Compound  Symmetry  Case  expt.  Functional  Result
ScInN2  R-3m  Cd_Sc, 1 of 7 replaced  -  GGA-PBEsol  lattice constant a 3.258 Å; lattice constant c 15.72 Å; mean distance from the doped site to its 6 nearest neighbours 2.362 Å; change in volume per atom 1.320 %
TiNbC2  R-3m  -  -  GGA-PBE  lattice constant a 3.120 Å; lattice constant c 15.25 Å; density 6.382 g/cm³; mean distance to the nearest neighbour 2.198 Å; shortest distance between two atoms 2.190 Å
GeAsSe  Pnna  -  a = 5.062, b = 10.117, c = 11.687 Å (diffraction, on the paper's own axes), density = 5.03 g/cm³ (X-ray density, X-ray diffraction)  r2SCAN+D3(BJ)  lattice constant a 5.081 Å; lattice constant b 10.18 Å; lattice constant c 11.89 Å; density 4.892 g/cm³; mean distance to the nearest neighbour 2.392 Å; mean spacing of the layers 5.946 Å
ZrTiCoSi2  I-4m2  Mn_Zr, 1 of 5 replaced  -  GGA-PBEsol  lattice constant a 3.740 Å; lattice constant c 10.61 Å; mean distance from the doped site to its 16 nearest neighbours 3.059 Å; change in volume per atom -0.738 %
CoNiAs2  Pmma  -  -  GGA-PBEsol  lattice constant a 4.944 Å; lattice constant b 3.570 Å; lattice constant c 6.167 Å; density 8.160 g/cm³; mean distance to the nearest neighbour 2.387 Å; mean distance from As to its 6 nearest neighbours 2.401 Å
HfSeTe  -  atomically thin sheet  -  GGA-PBE  lattice constant a 3.860 Å; mean distance to the nearest neighbour 2.755 Å; height between the outermost atoms 3.354 Å; mean distance from Hf to its 6 nearest neighbours 2.793 Å
W2MoSi6  C2/m  As_Si (next to 3 Mo, 5 Si and 2 W), 1 of 18 replaced  -  GGA-PBE  lattice constant a 8.530 Å; lattice constant b 3.238 Å; lattice constant c 9.703 Å; mean distance from the doped site to its 10 nearest neighbours 2.668 Å; change in volume per atom 0.964 %
SnGeSb2  R3m  Se substituting for Sb (next to 1 Ge and 3 Sn), 25% Se  -  GGA-PBEsol  lattice constant a 4.876 Å; lattice constant c 17.43 Å; mean distance from the doped site to its 4 nearest neighbours 2.741 Å; change in volume per atom -4.530 %
L21 Co2FeAl  -  Mn_Fe, 1 of 8 replaced  -  GGA-PBEsol  lattice constant a 5.626 Å; mean distance from the doped site to its 8 nearest neighbours 2.455 Å; change in volume per atom 0.049 %
germanane (GeH)  P-3m1  -  -  r2SCAN+rVV10  lattice constant a 4.011 Å; lattice constant c 4.882 Å; density 3.595 g/cm³; mean distance to the nearest neighbour 1.535 Å; mean spacing of the layers 4.882 Å
SnGe15  P3m1  -  -  GGA-PBEsol  lattice constant a 4.039 Å; lattice constant c 26.65 Å
BaPbSn2O6  I-42m  -  -  GGA-PBE  lattice constant a 5.846 Å; lattice constant c 8.409 Å
Pb3Se2Te  C2/m  -  -  DFT-LDA  lattice constant a 18.99 Å; lattice constant b 4.353 Å; lattice constant c 8.699 Å; β of the conventional cell 103.4 °
SnSi3Ge4  Pmm2  -  -  r²SCAN  lattice constant a 4.013 Å; lattice constant b 8.045 Å; lattice constant c 5.682 Å
GaAlN2  P-4m2  O_N (next to 4 Al), 25% O substitution  -  GGA-PBEsol  lattice constant a 3.166 Å; lattice constant c 8.920 Å; mean distance from the doped site to its 4 nearest neighbours 1.937 Å; change in volume per atom 2.397 %
Ga3PAsSb  P3m1  Sn_Ga (next to 1 P and 3 Sb), 8.33% Sn substitution  -  GGA-PBEsol  lattice constant a 4.104 Å; lattice constant c 10.04 Å; mean distance from the doped site to its 4 nearest neighbours 2.690 Å; change in volume per atom 3.039 %
WMoSTe3  P3m1  Sb_Te (site 1 of 3), 16.7% Sb substitution  -  rev-vdW-DF2  lattice constant a 3.395 Å; lattice constant c 13.82 Å; mean distance from the doped site to its 3 nearest neighbours 2.849 Å; change in volume per atom -1.272 %
TiSnS2Se2  P3m1  -  -  r2SCAN+D3(BJ)  lattice constant a 3.622 Å; lattice constant c 12.05 Å
Ge4STe3  Pm  Bi_Te (site 1 of 3), 16.7% Bi substitution  -  GGA-PBEsol  lattice constant a 4.191 Å; lattice constant b 4.058 Å; lattice constant c 11.82 Å; mean distance from the doped site to its 6 nearest neighbours 2.982 Å; change in volume per atom 0.725 %
CrF2  P2_1/c  O_F, -1.2% equibiaxial strain parallel to (100), O doping level 12.5%  -  GGA-PBEsol  lattice constant a 3.323 Å; lattice constant b 4.617 Å; lattice constant c 5.446 Å; mean distance from the doped site to its 2 nearest neighbours 1.902 Å; change in volume per atom -7.890 %
Sn4S5Te2Se  Cm  I_Te, 16.7% I substitution  -  r²SCAN  lattice constant a 13.30 Å; lattice constant b 7.650 Å; lattice constant c 7.851 Å; mean distance from the doped site to its 4 nearest neighbours 3.183 Å; change in volume per atom 0.333 %
PbGeS3  P21/c  -  density = 5.05 g/cm³ (monoclinic)  rev-vdW-DF2  lattice constant a 7.235 Å; lattice constant b 10.35 Å; lattice constant c 6.890 Å; density 5.019 g/cm³; mean distance to the nearest neighbour 2.338 Å; β of the conventional cell 105.2 °
Rh2CdPb3  Fmm2  -  -  GGA-PBE  lattice constant a 5.864 Å; lattice constant b 9.588 Å; lattice constant c 9.390 Å; density 11.82 g/cm³; mean distance to the nearest neighbour 2.875 Å; shortest distance between two atoms 2.860 Å
Ga3Al4P7  R3m  Cd substituting for Ga (site 3 of 3), 1 in 9  -  r²SCAN  lattice constant a 3.876 Å; lattice constant c 66.61 Å; mean distance from the doped site to its 4 nearest neighbours 2.519 Å; change in volume per atom 0.980 %